First-principles data

r2SCAN meta-GGA run on 8H-carborundum, under uniaxial strain of +3% in the [0001] direction, other dimensions fixed finished: average nearest-neighbour interatomic distance = 1.895 angstrom, minimum distance from C to its nearest neighbors = 1.894 angstrom, longest C–neighbour distance in the first coordination sphere = 1.940 angstrom
DFT (PBEsol) run on Na2Ga2O2SSe [Pm], (001) plane strained biaxially by +2%, remaining dimensions unchanged finished: low-frequency dielectric constant = 7.7
OFR2 run on Zr2PdAuCu2In2 [P-4m2] finished: D(E) averaged from about 0.2 eV below to about 0.2 eV above E_F = 0.220 states/eV per atom
DFT-LDA run on Mo3Bi [Pm-3n] (remark: doubtful) finished: D(E) averaged from about 0.2 eV below to about 0.2 eV above E_F = 0.786 states/eV per atom
r2SCAN+D3(BJ) run on gallium orthoarsenate [F-43m] finished: lowest zone-centre optic mode frequency (negative when imaginary) = -149.6 cm⁻¹, relative permittivity ε_r (electronic contribution, averaged over directions) = 2.213, isotropically averaged refractive index n(λ → ∞) = 1.488, birefringence Δn (n_e − n_o) = 0.000
r2SCAN+D3(BJ)-ATM run on Cd3ZnSeTe3 [R3m], (10-10)-plane biaxial strain: -2.25% finished: average volume per atom = 30.7 Å3/atom
r2SCAN+D3(BJ) run on AsFCl2 [Cm], at 1.5 GPa (remark: doubtful: it relaxed to a cell whose proportions differ from the given one's by over 8%) finished: average volume per atom = 22.8 Å3/atom
WC run on Cd4LaY [F-43m] finished: average volume per atom = 23.9 Å3/atom
r2SCAN meta-GGA run on Nb3In [Pm-3n], at 6 GPa finished: cell length a = 5.248 angstrom, calculated density = 9.043 g/cm^3, average nearest-neighbour interatomic distance = 2.701 angstrom, minimum distance from In to its nearest neighbors = 2.934 angstrom, longest In–neighbour distance in the first coordination sphere = 2.934 angstrom, volumetric change = -3.431 % [measured: Nb3In (A15, Pm-3n): a = 5.303 Å (high-pressure phase)]
PET-OMat-S (machine-learned potential) run on PtSbTe [Pmn2_1] finished: G_H = 22.37 GPa, isotropic Young's modulus in the Voigt–Reuss–Hill (VRH) scheme = 61.96 GPa, Poisson's ratio (Voigt–Reuss–Hill average) = 0.385, polycrystalline P-wave velocity = 3.522 km/s, polycrystalline transverse sound velocity = 1.522 km/s, θ_D from the mean sound velocity = 174.0 K
r2SCAN meta-GGA run on In2Ga2PAs3 [R3m], at 4 GPa (remark: without LO-TO splitting) finished: highest phonon wavenumber at q = 0 (without LO–TO splitting) = 347 cm⁻¹
DFT (PBEsol) run on silicon hexaboride [Pm-3m] (remark: without LO-TO splitting) finished: highest phonon wavenumber at q = 0 (without LO–TO splitting) = 1317 cm⁻¹
DFT (PBEsol) run on CaLaZn4 [F-43m] finished: electron-phonon resistivity at 300 K = 28.6 μΩ·cm
DFT (PBEsol) run on Fe5NiGa2 [I4/mmm] finished: Poisson's ratio (Voigt–Reuss–Hill average) = 0.354, polycrystalline P-wave velocity = 5.573 km/s, polycrystalline transverse sound velocity = 2.648 km/s, θ_D from the mean sound velocity = 392.4 K
DFT (PBEsol) run on Sr2BeAs2 [Cmc2_1], with the lattice vectors of Sr2BeP2 finished: lowest zone-centre optic mode frequency (negative when imaginary) = 61.72 cm⁻¹
r2SCAN+rVV10 run on CdHg3ZnS5 [Imm2], 2 GPa finished: average volume per atom = 23.4 Å3/atom
PET-OMAD-S (machine-learned potential) run on L12 zirconium trialuminide finished: polycrystalline P-wave velocity = 6.391 km/s, polycrystalline transverse sound velocity = 3.705 km/s, θ_D from the mean sound velocity = 477.3 K [measured: ZrAl3 (I4/mmm): Debye temperature 577 K (single crystal, 295 K, from elastic constants, ultrasonic velocities)]
r2SCAN meta-GGA run on Be3CdTe4 [Cm] finished: average volume per atom = 25.7 Å3/atom
PET-OMat-S (machine-learned potential) run on Rb2WOCl5 [I4mm], ε_[001] = +0.75%, uniaxial (remark: without LO-TO splitting) finished: highest phonon wavenumber at q = 0 (without LO–TO splitting) = 875 cm⁻¹
DFT-LDA run on Na2ScO6Cl [R-3] finished: ΔE_f = -1.40 eV/atom
LDA+U run on Ba2ErSbO6 [Fm-3m] finished: maximum site-projected spin moment = 2.937 μ_B
r2SCAN+rVV10 run on CuAu-ordered CuAlSe2 [P-4m2] finished: ΔE_f = -0.64 eV/atom
BLYP run on Rb4KAgTe2H2 [I4/mmm] finished: electron effective mass = 0.32 mₑ
r2SCAN+SOC run on W7Cu [C2/m], with the lattice vectors of W7Ag finished: D(E) averaged from about 0.2 eV below to about 0.2 eV above E_F = 0.369 states/eV per atom